[r2SCAN meta-GGA] BaN₂ (I4/mmm): lowest optical phonon at the zone centre (negative if imaginary) = 220.8 cm⁻¹
[rev-vdW-DF2] HfS₂ (P3̄m1), cell parameters taken from NbS₂: lowest optical phonon at the zone centre (negative if imaginary) = 158.6 cm⁻¹
[DFT (PBEsol)] YAlO₃ (R3̄c): lowest optical phonon at the zone centre (negative if imaginary) = 12.66 cm⁻¹, mean electronic relative permittivity = 4.278, long-wavelength refractive index (mean over directions) = 2.068, birefringence (extraordinary less ordinary index) = -0.048 [expt.: YAlO3 (Pnma): refractive index = 1.938 (at 589 nm), size of the birefringence = 0.017 (single crystal, at 589 nm); YAlO3 (orthorhombic distorted perovskite (Pbnm), Pnma): electronic permittivity = 3.677 (single crystal, along a, 300 K, spectroscopic ellipsometry)]
[DFT (PBEsol)] SnSi₉ (I4̄): lowest optical phonon at the zone centre (negative if imaginary) = 120.1 cm⁻¹
[revPBE] GeSi3 (P3m1), at 0.5 GPa: lowest optical phonon at the zone centre (negative if imaginary) = 87.72 cm⁻¹
[SevenNet-l3i5 (machine-learned potential)] Pt₂Au (P3̄m1): lowest optical phonon at the zone centre (negative if imaginary) = 43.54 cm⁻¹
[r2SCAN meta-GGA] TiMoN₂ (P6̄m2): lowest optical phonon at the zone centre (negative if imaginary) = 239.2 cm⁻¹
[DFT (PBE)] SiTeO₄ (Cmmm): lowest optical phonon at the zone centre (negative if imaginary) = 44.47 cm⁻¹
[r2SCAN meta-GGA] ZnSnN₂ (R3m): lowest optical phonon at the zone centre (negative if imaginary) = 95.27 cm⁻¹
[DFT-LDA] Sn₂SSe (R3̄m), -3% biaxial strain parallel to (101̄0): lowest optical phonon at the zone centre (negative if imaginary) = -39.04 cm⁻¹
[DFT (PBEsol)] InGaAl₂N₄ (P4̄2m), -0.5% biaxial strain parallel to (001): lowest optical phonon at the zone centre (negative if imaginary) = 153.6 cm⁻¹, mean electronic relative permittivity = 5.692
[Stillinger-Weber (force field)] Cd₂Hg₂SeTe₃ (Pmm2): lowest optical phonon at the zone centre (negative if imaginary) = 43.09 cm⁻¹
[DFT (PBE)] TaMoSe4, sheet, +3% uniaxial strain in its plane, at right angles to a shortest lattice vector, other dimensions held: lowest optical phonon at the zone centre (negative if imaginary) = 88.02 cm⁻¹
[DFT (PBE)] SrPbTi2O6 (Fm-3m): lowest optical phonon at the zone centre (negative if imaginary) = -153.4 cm⁻¹, mean electronic relative permittivity = 7.445, long-wavelength refractive index (mean over directions) = 2.729, birefringence (extraordinary less ordinary index) = 0.000 [expt.: Pb0.5Sr0.5TiO3 (alloy): refractive index = 2.27 (film, at 532 nm)]
[r²SCAN+D3(BJ)] trigonal Te: lowest optical phonon at the zone centre (negative if imaginary) = 89.48 cm⁻¹
[PET-OMAD-S (machine-learned potential)] gamma-CuBr, uniaxially strained by +2% along [111], zero transverse strain: lowest optical phonon at the zone centre (negative if imaginary) = 131.9 cm⁻¹